Simulation summary

stannite Cu₂SiTe₄Zn by AMSET without the carriers' screening of phonons (r2SCAN's bands fitted to HSE06's, with spin-orbit coupling) → POP share of the total hole scattering rate at 600 K (pure crystal) 90 %, thermoelectric power factor (PF) anisotropy ratio, best/worst axis, with hole doping optimized for the best axis (AMSET, T = 600 K) 1.0, (S²σ)_max for hole doping along the highest-PF axis (AMSET, T = 600 K) 30.4 μW/(cm K²), p-type conductivity at p = 10¹⁹ cm⁻³ and 600 K (AMSET) 140 S/cm, μp from AMSET at 600 K and 10¹⁹ holes/cm³ 88 cm2/V·s
Al₄Fe₃Mn (P4/mmm) by r2SCAN → max. atomic moment 2.98 μB, spontaneous magnetization 0.06 T, absolute spin polarisation at the Fermi level 14 %, energetic preference for ferromagnetism over the lowest-lying alternative ordering -78 meV per magnetic atom
AlGaMgTe₄ (I4̄) by r2SCAN → bulk modulus B0 30 GPa
O₅STi (Pna2₁) by r2SCAN → cell volume per atom 13.3 Å3/atom; vs experiment: O5STi (Pnma): volume = 12.95 Å³/atom (298 K, diffraction)
InSbSeZn (R3m) by Boltzmann equation in r2SCAN+rVV10 (remark: without scattering by electrons) → max/min LTC anisotropy at 300 K (DFT-r2SCAN + BTE) 1.00, lowest directional κL at 300 K (r2SCAN, phonon BTE) 3.78 W/m·K, mean phonon thermal conductivity κph at 300 K calculated using r2SCAN with van der Waals corrections 3.78 W/m·K
Hf₅N₄ (P3̄m1) by r2SCAN → r2SCAN plasma frequency 4.82 eV, line resistivity at 8 nm linewidth and 300 K (square cross-section, r2SCAN) 39.7 micro-ohm cm, r2SCAN electron-phonon resistivity at 77 K in the Ziman approximation 4.98 micro-ohm cm, r2SCAN Drude scattering time τ at 300 K 5.9 fs, temperature coefficient of the phonon-limited resistivity at 300 K in r2SCAN 0.404 % per K, ρ_max/ρ_min over crystal directions 1.61
AgGaS₃Zn (I4̄2d), (110)-oriented surface by r2SCAN → E_vac − E_VBM 6.21 eV
BaGe₂O₅ (Cmce) by r2SCANh → calculated smallest valence-to-conduction band separation at the same k-point 3.78 eV, calculated fundamental gap including spin–orbit effects 3.78 eV, theoretical density 6.18 g/cm3, energy relative to competing phases 31 meV per atom
O₇Pr₂Ti₂ (Fd3̄m) by HSE06 (remark: 4f levels left out) → calculated smallest valence-to-conduction band separation at the same k-point 4.45 eV, calculated fundamental gap including spin–orbit effects 4.43 eV
HgIn₂Te₂ (R3̄m) by r2SCAN+rVV10 → theoretical density 6.17 g/cm3, energy relative to competing phases 102 meV per atom, cohesive energy of the solid 2.46 eV atom⁻¹
Ga₂O₁₁V₄ (P1̄) by r2SCAN+U → frequency of the lowest Γ-point optical mode 122 1/cm
Ga₂S₂Te (I4₁md) by HSE06 → calculated smallest valence-to-conduction band separation at the same k-point 3.16 eV